DFT results

Experiment gives C3H12BN (R3m) a volume of 8.25 Å³/atom (150 K, diffraction). We ran SCAN+rVV10 on rhombohedral C$_3$H$_{12}$BN (R3m) and found that its cell volume per atom is 7.4 Å^3/atom. When SnTi3C2Se2 (P3m1) (at 2 GPa) is calculated with DFT (r2SCAN), the calculated E$_{gap}$ is 0.00 eV. When tetragonal Li$_{10}$SiP$_2$Se$_{12}$ (P4$_2$mc) (+0.5% axial strain in the [100] direction) is calculated with hybrid DFT (HSE06) (remark: doubtful), the hole conductivity effective mass (directional harmonic mean) is 2.685 m₀. Experiment gives unstrained AgC5N6H3 (P21/c) a volume of 10.72 Å³/atom (273 K, diffraction). When monoclinic AgC$_5$N$_6$H$_3$ (P2$_1$/c) (+2.4% axial strain in the [001] direction) is calculated with DFT-PBEsol, the cell volume per atom is 10.9 Å^3/atom. When monoclinic MnPtSe$_4$ (manganese platinum selenide) (C2/m) is calculated with r2SCAN+rVV10, the cell volume per atom is 21.2 Å^3/atom. We ran hybrid DFT (HSE06) on tetragonal MnAu$_3$ intermetallic (I4/mmm) (remark: not the ground state; doubtful: it includes the strain energy of another functional's geometry) and found that its formation energy from the elements is -0.24 eV/atom. When hexagonal CoNiPd$_2$ intermetallic (P$\bar{6}$m2) is calculated with SevenNet-l3i5 (machine-learned potential), the bulk modulus K is 172 GPa. We ran DFT (r2SCAN) on triclinic Zn$_2$Mg$_2$HgSTe$_4$ (P1) and found that its formation energy from the elements is -0.75 eV/atom. We ran hybrid DFT (HSE06) on trigonal Mn$_2$GeBr$_6$ (P$\bar{3}$1m) (P$\bar{3}$1m ordered phase, 33% dissimilar pairs) and found that its highest spin moment of any atom is 4.573 Bohr magnetons. When cubic KUO$_3$ (potassium uranium oxide) (Pm$\bar{3}$m) is calculated with DFT-PBEsol, the calculated E$_{gap}$ is 0.28 eV. Measurements on NiFe (alloy, Fm-3m) find a saturation moment per atom of 1.64 μB (magnetic induction). We ran DFT (LDA) on NiFe (P42/mmc) (started as Pmmm) and found that its magnetization M is 1.58 μ_B/atom. We ran hybrid DFT (HSE06) on monoclinic Hf$_2$VSeS$_5$ (Cm) (at 3 GPa) (remark: doubtful) and found that its calculated E$_{gap}$ is 0.30 eV.